{"formula": "TiS2", "case": "ultrathin sheet, lattice parameters set to HfS2 values", "xc": "r2SCAN", "calculated direct band gap [eV]": 0.879}
{"formula": "MoW2NbS8", "sg": "Pmm2, No. 25", "xc": "r2SCAN", "remark": "doubtful: it includes the strain energy of another functional's geometry", "E_f [eV atom⁻¹]": -0.99}
{"formula": "SnGe", "sg": "Amm2", "case": "-1.5% uniaxial strain along [100]", "xc": "PBEsol+SOC", "DOS within ~0.2 eV of EF [states/eV per atom]": 0.403}
{"formula": "Al2Ni3Cr", "sg": "Cmmm, No. 65", "case": "FM configuration", "xc": "LDA", "magnetization M [μB per atom]": 0.52}
{"formula": "C2H8ClNOGe", "sg": "P-1", "xc": "DD-RSH-CAM", "calculated direct band gap [eV]": 8.057}
{"formula": "α-CV2", "xc": "r2SCAN", "distance from V to its farthest first-shell neighbor [Å]": 2.038}
{"formula": "HfTiVTe6", "sg": "P3m1", "case": "+1.6% biaxial strain in the (0001) plane, other dimensions held", "xc": "PBEsol+DMFT", "largest screened d-shell local moment in the paramagnetic phase [μB]": 1.620, "max. instantaneous d moment [μB]": 2.330, "quasi-particle mass in units of the bare band mass": 2.423}
{"formula": "InCuO2", "sg": "C2, No. 5", "case": "lattice parameters set to CuGaO2 values", "xc": "PBEsol", "DOS within ~0.2 eV of EF [states/eV per atom]": 0.196}
{"formula": "Al3NiPt2Hf3", "sg": "P-62m, No. 189", "case": "uniaxial [0001] strain of +0.8%", "xc": "r2SCAN", "calculated band gap [eV]": 0.00}
{"formula": "Sn2La2O5Se2", "sg": "I4/mmm, No. 139", "xc": "OFR2", "average volume per atom [Å^3/atom]": 18.3}
{"formula": "InLaBi2O6", "sg": "R3, No. 146", "xc": "r2SCAN+rVV10", "remark": "doubtful: it includes the strain energy of another functional's geometry", "E_f [eV atom⁻¹]": -2.07}
{"formula": "ScCuS2", "sg": "R-3m", "xc": "GLLB-SC", "directionally averaged hole effective mass (harmonic mean) [m_e]": 0.554}
{"formula": "KAg2PO4", "sg": "I-42m", "xc": "r2SCAN", "average volume per atom [Å^3/atom]": 14.3}
{"formula": "CuW5", "sg": "C2/m, No. 12", "xc": "r2SCAN", "⟨dNN⟩ (W site, 12-fold coordination) [Å]": 2.822}
{"formula": "HoPo", "sg": "I4/mmm, No. 139", "case": "+3% (001) biaxial strain", "xc": "HSE03", "remark": "doubtful: the cells may be in different spin or electronic states, so their differences needn't come from the stated change", "magnetization M [μB per atom]": 0.01}
{"formula": "PdTe", "sg": "P63mc", "xc": "WC", "remark": "doubtful: it includes the strain energy of another functional's geometry", "relative total energy (P63/mmc phase taken as zero) [meV atom⁻¹]": 277.7}
{"formula": "BiSc4Te2Se", "sg": "I4/mmm, No. 139", "xc": "SOGGA", "E_f [eV atom⁻¹]": -1.14}
{"formula": "FeMn2Si", "sg": "P4/mmm, No. 123", "xc": "LDA", "orbital part of the moment on the most strongly magnetic element [μB]": 0.037}
{"formula": "LuInCl6", "sg": "C2/m", "xc": "r2SCAN+D3(BJ)", "relative energy vs. C2/c ordering [meV atom⁻¹]": 2.720}
{"formula": "AgScBaSe3", "sg": "P21/m, No. 11", "case": "-1.6% (001) biaxial strain", "xc": "HSE06", "calculated direct band gap [eV]": 1.550}
{"formula": "RhRbS2", "sg": "R-3m, No. 166", "xc": "r2SCAN", "elastic stiffness coefficient c33 [GPa]": 98.41, "elastic stiffness coefficient c44 [GPa]": 37.54, "Poisson's ratio from the Hill-averaged bulk and shear moduli": 0.267, "aggregate compressional wave velocity VP [km s⁻¹]": 4.990, "speed of sound (shear waves, polycrystal) [km s⁻¹]": 2.814, "θD from the mean sound velocity [K]": 337.3}
{"formula": "Ru4MoNb5", "sg": "P4/mmm, No. 123", "xc": "SevenNet-l3i5 (machine-learned potential)", "VRH shear modulus G [GPa]": 22.57, "isotropic Young's modulus in the Voigt–Reuss–Hill (VRH) scheme [GPa]": 65.58, "elastic stiffness coefficient c11 [GPa]": 239.7, "elastic stiffness coefficient c12 [GPa]": 234.3, "elastic stiffness coefficient c13 [GPa]": 221.4, "elastic stiffness coefficient c33 [GPa]": 256.3}
{"formula": "HfAg3F7", "sg": "R3m, No. 160", "xc": "BEEF-vdW", "threshold energy for strong absorption (10 per micrometer) [eV]": 3.219, "reflectance (589 nm) [%]": 9.493, "optical constant n at 589 nm": 1.887, "extinction coefficient κ (λ = 589 nm)": 0.075, "optical constant n at 193 nm": 1.808, "extinction coefficient κ (λ = 193 nm)": 0.412}
{"formula": "GaPbBO4", "sg": "Pnma, No. 62", "xc": "HSE06", "calculated direct band gap [eV]": 4.488}
{"formula": "GaNaO2", "sg": "R-3m, No. 166", "xc": "DD-r2SCANH", "calculated band gap [eV]": 3.59}
{"formula": "CS2", "sg": "Pnma", "xc": "PET-OMat-S+D3(BJ) (machine-learned potential)", "remark": "without LO-TO splitting", "ω_max(Γ) [cm⁻¹]": 1547, "measured": "CS2 (Cmce): highest zone-centre phonon 1530 cm⁻¹ (ATR infrared)"}
{"formula": "AgNCO", "sg": "R3m, No. 160", "xc": "PBEsol", "theoretical density [g cm⁻³]": 4.269, "mean distance to the closest neighbouring atom [Å]": 1.486, "length of lattice vector a [Å]": 3.644, "lattice constant c [Å]": 15.21, "⟨dNN⟩ (Ag site, 6-fold coordination) [Å]": 2.504}
{"formula": "InAl2As3", "sg": "Imm2", "case": "+2% uniaxial strain along [001], other dimensions held", "xc": "PBEsol", "remark": "without LO-TO splitting", "ω_max(Γ) [cm⁻¹]": 342}
{"formula": "Cr2CoB2", "sg": "Immm", "xc": "r2SCAN", "average volume per atom [Å^3/atom]": 8.6}
{"formula": "Al5N3As2", "sg": "C2, No. 5", "xc": "vdW-DF2", "electron band mass [m_e]": 0.33}
{"formula": "Sr2AlNbO6", "sg": "P4/mmm", "case": "-2% uniaxial strain along [001]", "xc": "PBEsol", "strain energy per atom [meV atom⁻¹]": 4.106, "uniaxial stress (+ tensile, − compressive) [GPa]": -5.555}
{"formula": "Cu3TaS3Te", "sg": "R3m", "case": "-1% uniaxial strain along [1-100]", "xc": "r2SCAN", "directionally averaged hole effective mass (harmonic mean) [m_e]": 0.622, "strain energy per atom [meV atom⁻¹]": 0.467, "uniaxial stress (+ tensile, − compressive) [GPa]": -0.576}